First-principles data

| formula | space group | system | method | remark | result | experiment |
|---|---|---|---|---|---|---|
| simple cubic elemental silicon | - | +0.75% isotropic strain within the (001) plane | GFN1-xTB (tight binding) | - | cell volume per atom 17.6 A^3/atom | unstrained Si (Fd-3m): volume 20.02 Å³/atom (diffraction) |
| monoclinic Cd3Al2P4 | C2/c | - | DFT-r2SCAN | - | ΔHf -0.29 eV atom⁻¹ | - |
| tetragonal Ca3Cr2O7 | I4/mmm | - | DFT-HSE06 | not the ground state | magnetization M 0.33 Bohr magnetons per atom | - |
| tetragonal Ba2ScFeO6 | P4/mmm | 67% unlike-species pairs, P4/mmm ordering | DFT-PBEsol | - | magnetization M 0.33 Bohr magnetons per atom | - |
| hexagonal CaYSe2 | P63/mmc | - | DFT-r2SCAN | - | B0 64 GPa | - |
| tetragonal Ca2Ir4ZnSi3 | P-4m2 | - | PET-OMAD-S (machine-learned potential) | - | G_Hill 52.65 GPa; Hill Young's modulus EH 141.9 GPa; second-order elastic constant C11 222.3 GPa; second-order elastic constant C12 110.8 GPa; second-order elastic constant C13 126.8 GPa; second-order elastic constant C33 227.2 GPa | - |
| tetragonal Zn5In2O8 | I-4m2 | - | GAM | doubtful: it includes the strain energy of another functional's geometry | ΔHf -1.19 eV atom⁻¹ | - |
| cubic TiMnCoGa | F-43m | -2.4% isotropic strain within the (001) plane | DFT-PBEsol | - | computed band gap 0.00 eV | - |
| tetragonal FeRh3Al2 | P4/mmm | (001) biaxial strain, ε∥ = -2.4%, ε⊥ = 0 | DFT-PBEsol | - | mean density of states in a window of roughly ±0.2 eV centred on EF 0.465 states/eV per atom; spin polarization near the Fermi level -61.22 %; highest spin moment of any atom 3.041 μ_B; E_MCA (positive: easy axis, negative: easy plane) 0.012 meV/atom; K_MCA (> 0 for an easy axis) 0.152 MJ/m³; μ_orb of the most magnetic element 0.047 μ_B | - |
| rhombohedral Ca3Ni8Cd | R3m | under an applied pressure of 5 GPa | DFT-PBEsol | - | cell volume per atom 13.7 A^3/atom | - |
| rhombohedral SrCdS2O8 | R-3 | with the lattice vectors of SrMgS2O8 | DFT-PBEsol | - | G_Hill 37.13 GPa; Hill Young's modulus EH 97.82 GPa; second-order elastic constant C11 152.3 GPa; second-order elastic constant C12 74.88 GPa; second-order elastic constant C13 67.65 GPa | - |
| triclinic C14H14N4O6 | P-1 | under an applied pressure of 0.5 GPa | rVV10 | - | cell volume per atom 8.6 A^3/atom | C14H14N4O6 (P-1) at ambient pressure: volume 9.08 Å³/atom (100 K, diffraction) |